Crystal & Space group & System & expt. & Functional & Remark & Result \\
\hline
Sr2Si5N8 & Pmn2_1, orthorhombic & - & band gap 4.68 eV (orthorhombic, powder, diffuse reflection spectroscopy) & r2SCAN0 & - & calculated energy band gap 5.53 eV \\
Al4W & Cm, monoclinic & - & - & revPBE+D3 & - & cell volume per atom 15.4 Å³ per atom \\
chromium monosulfide & C2/c, monoclinic & - & formation enthalpy -155.65 kJ/mol (monoclinic, 298 K) & PET-OMATPES (a learned potential that was trained on r2SCAN), at its own relaxed structure and not DFT's & in space group P6_3/mmc & heat of formation -0.95 eV per atom \\
ferrous iodide & P-3m1, trigonal & - & - & BLYP & it relaxed far from the starting structure & net magnetization 1.33 μ_B/atom \\
CsInTe2 & C2/c & - & - & vdW-DF-cx & - & unit cell dimension a 12.321 Å; unit-cell edge length b 12.321 Å; c-axis lattice parameter 18.198 Å; interaxial angle β 99.70 degrees \\
α-calcium fluoride & - & - & bulk modulus 82.71 GPa (single crystal) & RPBE & - & K0 66 GPa \\
Ca5B3O9F & Cm, monoclinic & - & a = 8.129, b = 16.051, c = 3.539 Å (diffraction structure determination, on the paper's own axes) & DFT-LDA & - & unit cell dimension a 8.000 Å; unit-cell edge length b 15.774 Å; c-axis lattice parameter 3.463 Å; interaxial angle β 100.55 degrees \\
alpha-Zn3P2 & P42/nmc & - & formation enthalpy -0.3296 eV/atom (tetragonal, 298 K) & PET-OMATPES (a learned potential that was trained on r2SCAN), at its own relaxed structure and not DFT's & - & heat of formation -0.28 eV per atom \\
ZnEuGeS4 & Fddd, orthorhombic & - & - & r2SCANh & - & spin magnetic moment of Eu 6.91 μ_B \\
ZnMn2O4 & I41/amd & - & band gap 1.7 eV (spinel, p-type) & rVV10 & - & calculated energy band gap 0.82 eV \\
chalcopyrite cadmium silicon phosphide & - & - & Debye temperature 282 K (chalcopyrite) & RPBE & - & longitudinal sound speed 5.63 km s⁻¹; transverse speed of sound 3.18 km s⁻¹; ΘD 371 K \\
tetragonal dimolybdenum nitride & - & - & - & DFT (PBE) & - & net magnetization 0.00 μ_B/atom \\
cadmium(II) chloride & R-3m, rhombohedral & - & a = 3.854, c = 17.46 Å (hexagonal) & HSE06 hybrid DFT & - & unit cell dimension a 3.881 Å; c-axis lattice parameter 19.630 Å \\
ZnSm2BaO5 & Pnma, orthorhombic & - & - & r2SCAN meta-GGA & 4f levels left out & calculated energy band gap 3.53 eV \\
TiOBr & Pmmn & - & volume 18.77 Å³/atom (diffraction) & SCAN & - & cell volume per atom 19.3 Å³ per atom \\
scheelite strontium tungstate & I4_1/a, tetragonal & - & - & r2SCANh & - & cell volume per atom 14.6 Å³ per atom \\
Rh2FeSn & I4/mmm & - & a = 4.15, c = 6.912 Å (tetragonally distorted Heusler, 293 K) & r2SCANh & - & unit cell dimension a 4.145 Å; c-axis lattice parameter 6.915 Å \\
BiBa6B3S12 & P2_1/c, monoclinic & on the r2SCAN+rVV10 structure & - & HSE06 with spin-orbit coupling & - & calculated direct band gap 3.09 eV \\
antifluorite Na2Se & Fm-3m & - & - & HSEsol & - & calculated energy band gap 2.94 eV \\
zinc-blende indium(III) arsenide & - & - & zone-centre TO phonon 217 cm⁻¹ (zincblende) & r2SCAN+rVV10, harmonic & - & TO phonon frequency at Γ 213 1/cm \\
A15 triniobium tin & - & - & NbSn0.3333 (alloy, Pm-3n): formation enthalpy -21.59 kJ/mol, or -0.1678 eV/atom (298 K, Knudsen effusion mass spectrometry at high temperature) & r2SCAN meta-GGA & - & heat of formation -0.22 eV per atom \\
Bi4Si3O12 & I-43d & - & volume 14.38 Å³/atom (diffraction) & rVV10 & - & cell volume per atom 14.8 Å³ per atom \\
orthorhombic Ba2SiO4 & Pnma & - & volume 15.84 Å³/atom (diffraction) & PET-OMATPES (a learned potential that was trained on r2SCAN), at its own relaxed structure and not DFT's & - & cell volume per atom 15.9 Å³ per atom \\
tetragonal Pb2CsBr5 & - & - & optical gap 3.54 eV (tetragonal layered, powder, solid-state electronic absorption) & HSE06+D3 & - & calculated energy band gap 3.85 eV \\
lithium tetrahydroborate & Pnma, orthorhombic & - & - & LAK & - & unit cell dimension a 7.085 Å; unit-cell edge length b 4.387 Å; c-axis lattice parameter 6.642 Å \\
lithium calcium aluminum fluoride (LiCAF) & - & - & Young's modulus 110 GPa (single crystal) & revPBE & - & G_iso 32.8 GPa; Young's modulus (isotropic average) 83.0 GPa; Poisson's ratio (polycrystalline average) 0.264; elastic stiffness c11 101 GPa; elastic stiffness c12 34.8 GPa; elastic stiffness c13 40.0 GPa \\
Tl4PbTe3 & I4/mcm & - & a = 8.841, c = 13.056 Å (tetragonal, X-ray diffraction) & r2SCAN-L & - & unit cell dimension a 9.005 Å; c-axis lattice parameter 13.411 Å \\
molybdenum tribromide & Pmmn, orthorhombic & - & MoBr3 (phase not stated): formation enthalpy -284 kJ/mol (298 K) & MACE-MPA-0 (a learned potential that was trained on PBE), at its own relaxed structure and not DFT's & in space group P6_3/mcm & heat of formation -0.57 eV per atom \\
NaNO2 & Imm2 & - & - & optB88-vdW & - & G_iso 12.3 GPa; Young's modulus (isotropic average) 32.4 GPa; Poisson's ratio (polycrystalline average) 0.321; elastic stiffness c11 37.0 GPa; elastic stiffness c12 24.6 GPa; elastic stiffness c13 11.4 GPa \\
AlO(OH) & Pmn21 & - & a = 2.832, b = 4.224, c = 4.713 Å (diffraction, on the paper's own axes) & PBE+D3 & - & unit cell dimension a 2.845 Å; unit-cell edge length b 4.226 Å; c-axis lattice parameter 4.730 Å \\
Na2MoO4 & Fd-3m & - & volume 13.50 Å³/atom (298 K, diffraction) & DFT (PBEsol) & - & cell volume per atom 13.4 Å³ per atom \\
Sr4V2O21Se6 & Fdd2, orthorhombic & - & volume 14.90 Å³/atom (296 K, diffraction) & r2SCAN+rVV10 & - & cell volume per atom 14.5 Å³ per atom \\